We ran r²SCAN on monoclinic LiAsSe₂ (space group C2/m) and found that its calculated widest band gap in the vicinity of the Fermi level is 0.565 eV and its calculated HOMO-LUMO gap is 0.565 eV. As measured, LiAsSe2 (Cc) has a band gap of 1.06 eV (powder). We ran LDA on hexagonal MoCrS₄ (space group P6̄m2) and found that its calculated widest band gap in the vicinity of the Fermi level is 0.212 eV and its calculated HOMO-LUMO gap is 0.212 eV. We ran PBE on Bi substituting for Te in BeTe (space group F-43m) (1 in 16) and found that its calculated widest band gap in the vicinity of the Fermi level is 1.629 eV and its calculated HOMO-LUMO gap is 0.000 eV. Measurements on undoped BeTe (zinc blende, F-43m) find a band gap of 2.8 eV (300 K, indirect, optical reflection). When a neutral Cl vacancy (V_Cl) (site 3 of 4) in monoclinic ordered Hf₀.₅Ti₀.₅Cl₄ (space group P2) (cell size N_atoms = 30) is calculated with PBE+D3(BJ), the calculated widest band gap in the vicinity of the Fermi level is 2.297 eV and the calculated HOMO-LUMO gap is 0.054 eV. When trigonal B₃PSb₂ (space group P3m1) (biaxially strained by +1% in the (0001) plane ({111} in cubic notation)) is calculated with HSE06@PBE, the calculated widest band gap in the vicinity of the Fermi level is 1.107 eV and the calculated HOMO-LUMO gap is 1.107 eV. When monoclinic HfO2 (space group P21/c) is calculated with SCAN, the calculated widest band gap in the vicinity of the Fermi level is 4.490 eV and the calculated HOMO-LUMO gap is 4.490 eV. In the lab, HfO2 (P21/c) shows a band gap of 5.8 eV (monoclinic). We ran r²SCAN+D3(BJ) on a substitutional Bi impurity at the Mg site (Bi_Mg) (site 1 of 2) in monoclinic Mg₂GeSiN₄ (space group P2₁) (1 of 8 replaced) and found that its calculated widest band gap in the vicinity of the Fermi level is 1.194 eV and its calculated HOMO-LUMO gap is 0.689 eV. When monoclinic InGa₂AlP₄ (space group Cm) is calculated with PBEsol+D3, the calculated widest band gap in the vicinity of the Fermi level is 1.149 eV and the calculated HOMO-LUMO gap is 1.149 eV. When O substituting for N (site 2 of 2) in orthorhombic MgGeN2 (space group Pna21) (1 in 16) is calculated with PBE, the calculated widest band gap in the vicinity of the Fermi level is 2.656 eV and the calculated HOMO-LUMO gap is 0.000 eV. When MgGeN2 (Pna21) is measured, the band gap is 4.28 eV (film, optical transmittance). When tetragonal ordered CsCl₀.₅Br₀.₅ (space group P4/mmm) (+1.2% biaxial strain in the (001) plane) is calculated with PBEsol, the calculated widest band gap in the vicinity of the Fermi level is 4.616 eV and the calculated HOMO-LUMO gap is 4.616 eV. When Cl substituting for S (site 6 of 6) in WMo3S8 (space group Cm) (12.5% Cl) is calculated with r²SCAN, the calculated widest band gap in the vicinity of the Fermi level is 0.771 eV and the calculated HOMO-LUMO gap is 0.000 eV. When trigonal AlSi₁₁Ge₁₂ (space group P3m1) is calculated with SCAN, the calculated widest band gap in the vicinity of the Fermi level is 0.565 eV and the calculated HOMO-LUMO gap is 0.000 eV.